Crystal & Symmetry & Case & measured & Method & Remark & Result \\
\hline
Mg$_{35}$Mn$_4$GeO$_{40}$ & Cm, #8 & - & - & r2SCAN+U & - & energy above competing phases 43 meV/atom \\
Cu$_2$HgTeI$_2$ & Cmc2$_1$, #36 & - & - & r2SCAN+rVV10 & - & energy of formation -0.17 eV/atom \\
Mn6Ti2N7 & P4/mmm & - & - & r2SCAN meta-GGA & - & net moment 0.46 μB/atom \\
Dy3YN4 & P63/mmc & - & - & r2SCAN meta-GGA & - & volume 17.1 Å³/atom \\
LiMgMnIn$_{13}$GaAs$_{16}$ & P1, #1 & (001) surface plane & - & r2SCAN+rVV10 & - & surface energy 0.69 J/m2 \\
1T-MnSe2 & P-3m1 & (0001) surface, slab: large & - & the study of adsorption in BEEF-vdW (on RPBE's structures) & - & spread of the adsorption energy of O over BEEF-vdW's ensemble 0.17 eV; spread of the adsorption energy of OOH over BEEF-vdW's ensemble 0.23 eV; spread of the adsorption energy of O less that of OOH over BEEF-vdW's ensemble 0.20 eV \\
KCu$_3$Zr$_2$O$_6$ & C2/m, #12 & - & - & HSE06 hybrid DFT & - & calculated band gap 3.54 eV \\
Rb$_3$Sc$_8$S$_{12}$ & P$\bar{3}$m1, #164 & - & - & r2SCAN meta-GGA & - & volume 22.8 Å³/atom \\
rutile SnO2 & P42/mnm & - & band gap = 3.6 eV (300 K, optical) & HSE06 hybrid DFT & - & calculated band gap 2.92 eV \\
GeSi$_2$ & C222$_1$, #20 & - & - & r2SCAN+rVV10 & - & shear modulus 49 GPa; Young's modulus 121 GPa \\
Se2S & C2 & (110) surface & - & r2SCAN meta-GGA & - & surface energy 0.07 J/m2 \\
CaNb$_3$O$_6$ & P6$_3$22, #182 & - & - & r2SCAN meta-GGA & - & energy of formation -2.85 eV/atom \\
Y$_2$Cu$_5$Be$_2$Al$_3$ & C2/m, #12 & - & - & HSEsol & - & energy of formation -0.38 eV/atom \\
Sm$_3$NiAlO$_7$ & P6$_3$, #173 & - & - & r2SCAN meta-GGA & - & shear modulus 71 GPa; Young's modulus 180 GPa \\
BaCaSiO4 & P212121 & (012) surface & - & r2SCAN meta-GGA & perhaps lowered by a distortion & surface energy 0.95 J/m2 \\
AgCuSb$_2$Se$_4$ & P2$_1$/m, #11 & - & - & r2SCAN+D4 & - & mean surface energy of the equilibrium shape 0.36 J/m²; share of the equilibrium shape on its main form of face 29 %; flatness of the equilibrium shape 1.16; elongation of the equilibrium shape 1.16; sphericity of the equilibrium shape 0.91; formation energy of a 5 nm particle -0.151 eV per atom \\